Formula	Space group	System	Theory	V/N [A^3/atom]	lab value
Sn₂CuAg₅	Pmm2, orthorhombic	-	PBE	18.7	-
GeSi₃O₈	C2/m, monoclinic	(001) in-plane biaxial strain of +0.8%	PET-OMat-S (machine-learned potential)	8.5	-
pentlandite nonacobalt octasulfide	-	-3% uniaxial deformation along [001]	LDA	12.7	unstrained Co9S8 (Fm-3m): volume 14.39 Å³/atom (diffraction)
TiMoAlC	P-3m1	at 6 GPa	PET-OMat-S (machine-learned potential)	13.2	-
Cu2ZnGeTe4	I-42m	-	CHGNet 0.3.0 (machine-learned potential)	28.0	-
NiPdCs₄As₄	C2/m, monoclinic	-	WC	31.7	-
Sn7Si5	P3m1	at 0.5 GPa	PBEsol	27.7	-
calcio-olivine (dicalcium silicate)	-	-	PBEsol	13.6	volume 13.81 Å³/atom (diffraction)